DFT results

PBEsol run on Sc6SiSn2Te3 in C2/m, no. 12, pressure: 1 GPa finished: atomic volume = 23.5 Å³ per atom
vdW-DF-cx run on CuAu-ordered copper aluminum selenide, ε_[110] = -0.8%, uniaxial finished: atomic volume = 21.3 Å³ per atom [experiment: unstrained CuAlSe2 (I-42d): volume 21.54 Å³/atom (diffraction)]
rVV10 run on AlB2Ga2N5 in Imm2, no. 44, pressure: 4 GPa finished: atomic volume = 9.0 Å³ per atom
MACE-MPA-0 (machine-learned potential) run on AlGaO2S2Zn in C2, no. 5, biaxially strained by +2% in the (001) plane finished: atomic volume = 17.2 Å³ per atom
BEEF-vdW run on Ti3Pt4 in I4/mmm, -1.6% uniaxial strain along [100] finished: atomic volume = 16.3 Å³ per atom
PET-OMat-S+D3(BJ) (machine-learned potential) run on AlCoMnTa in F-43m, no. 216, pressure: 3 GPa finished: atomic volume = 12.5 Å³ per atom
LDA run on Ba2AgSb in Fm-3m finished: atomic volume = 32.6 Å³ per atom
r2SCAN run on RbScTe2 in P6_3/mmc, no. 194, biaxially strained by +0.8% in the (0001) plane finished: atomic volume = 34.7 Å³ per atom
CHGNet 0.3.0 (machine-learned potential) run on VS in Pnma finished: atomic volume = 13.5 Å³ per atom [experiment: volume 14.11 Å³/atom (diffraction)]
r2SCAN run on AsPPdRb2 in P2_1/m, no. 11, biaxially strained by -2.4% in the (001) plane finished: atomic volume = 29.3 Å³ per atom
r2SCAN run on Pd3Ni3Cu2AuIn3 in P-1 finished: atomic volume = 14.6 Å³ per atom
PET-MAD-S 1.6 (machine-learned potential) run on Ge2LuO8Ta in I-4, no. 82 finished: atomic volume = 10.3 Å³ per atom